Calculated properties

Ga2AlNAs2 (Imm2, No. 44); PBE; heat of formation: -0.4 eV per atom
ordered AlP0.5Sb0.5 (R3m, No. 160), biaxial ε∥ = -1%, (0001) plane; LDA; atomic volume: 24 Å3/atom
ordered W0.2Mo0.8 (I4/m, No. 87), biaxial ε∥ = +1.5%, (100) plane; LDA; atomic volume: 15 Å3/atom
BSb (P63/mmc, No. 194); r2SCAN+rVV10; atomic volume: 23 Å3/atom
4H-SiC (P63mc, No. 186), under biaxial strain of +4.5% in the (0001) plane, other dimensions fixed; LDA; energy difference ΔE with respect to the unstrained lattice: 73.05 meV atom⁻¹; average in-plane stress (tensile positive): 23.40 GPa
MnNi3Cr8O16 (Pmm2, No. 25); PBE+U; lattice parameter a: 6.040 Å; unit cell dimension b: 6.072 Å; c: 8.348 Å
ZrTaSi2 (Cmmm, No. 65); PBE; ⟨vF⟩: 5.063 10⁵ m/s
IrNi3Si2 (P-3m1, No. 164); PBE; heat of formation: -0.5 eV per atom
ordered Na0.5Li0.5S (P3m1, No. 156), biaxial ε∥ = +0.5%, (0001) plane; PBE; hole effective mass (harmonic mean over directions): 1.438 m_e; energy difference ΔE with respect to the unstrained lattice: 0.234 meV atom⁻¹; average in-plane stress (tensile positive): 0.380 GPa
WHf3Se2Te6 (P3m1, No. 156); vdW-DF2; DOS near EF (about ±0.4 eV): 0.362 states/eV per atom
NaTiNBr (R3m, No. 160), biaxial ε∥ = +2%, (11-20) plane; CHGNet 0.3.0 (machine-learned potential); atomic volume: 17 Å3/atom
ordered Hf0.5Zr0.5Se1.25Te0.75 (Pm, No. 6), biaxial ε∥ = -1.2%, (100) plane; PBE+D3(BJ); distance from Zr to its farthest first-shell neighbor: 2.921 Å; ε⊥ (normal to the (100) plane): 0.752 %
NbVO4 (I41md, No. 109), -4.5% [001] uniaxial strain, lateral dimensions fixed; PBEsol; DOS near EF (about ±0.4 eV): 0.414 states/eV per atom; spin polarization near the Fermi level: 38.94 %; largest local spin magnetic moment μ_spin: 1.063 Bohr magnetons; energy difference ΔE with respect to the unstrained lattice: 25.85 meV atom⁻¹; uniaxial stress (tension positive): -16.44 GPa
Na2CdSnS4 (I-42m); PBEsol; atomic volume: 22 Å3/atom
Co6ZnGeC2 (P4/mmm, No. 123); MACE-MPA-0 (machine-learned potential); incompressibility: 210 GPa
Mg2SSe (P-4m2); HSEsol; calculated smallest direct gap: 3.722 eV
ordered Sn0.25Ge1.75Pb (P3m1, No. 156); rev-vdW-DF2; calculated energy band gap: 0.0 eV
TlTiV2F10 (Fdd2, No. 43); PBE+U; atomic volume: 16 Å3/atom
ZrSbS2 (Pmm2, No. 25); PBEsol; DOS near EF (about ±0.2 eV): 0.569 states/eV per atom; ⟨vF⟩: 3.846 10⁵ m/s
KFeCrF6 (Imma, No. 74); PBE+U; lattice parameter a: 7.226 Å; unit cell dimension b: 7.506 Å; c: 10.60 Å
Na2HCl (R-3m), -2.4% biaxial strain in the (0001) plane; r2SCAN; calculated smallest direct gap: 4.848 eV
CrInF5 (Immm, No. 71); RPBE (remark: doubtful: it includes the strain energy of another functional's geometry); heat of formation: -2.2 eV per atom
rutile TiO2 (P42/mnm); HSE06; calculated energy band gap: 3.3 eV; vs experimental value: band gap 3.03 eV (rutile)
BaEuV2O6 (P4/mmm, No. 123); PBEsol; largest local spin magnetic moment μ_spin: 6.418 Bohr magnetons
PdCo2GeSi2 (P4mm, No. 99), at 4 GPa; r2SCAN (remark: doubtful); atomic volume: 12 Å3/atom
RuCoNiSi6 (Imm2, No. 44); PBEsol (remark: doubtful: it includes the strain energy of another functional's geometry); heat of formation: -0.5 eV per atom
YAl3N4 (Cm, No. 8); PBE0@PBE; calculated energy band gap: 4.3 eV
Cr3CN2 (Immm, No. 71); PBEsol; DOS near EF (about ±0.2 eV): 0.799 states/eV per atom; spin polarization near the Fermi level: 35.20 %; largest local spin magnetic moment μ_spin: 1.504 Bohr magnetons
Mn6AgZnN2 (P4/mmm), +3% uniaxial strain along [110]; WC; net magnetic moment μ: 1.0 μB per atom
GaS (P63/mmc, No. 194), starting prototype: NiAs; PBEsol+D3; atomic volume: 17 Å3/atom
Hf5SiN8 (R-3m, No. 166); PBEsol; atomic volume: 12 Å3/atom
Ca2AgGe (P4/mmm, No. 123); WC (remark: doubtful: the average over energy may be far from the value at the Fermi level itself, and can even change the other way); DOS near EF (about ±0.4 eV): 0.393 states/eV per atom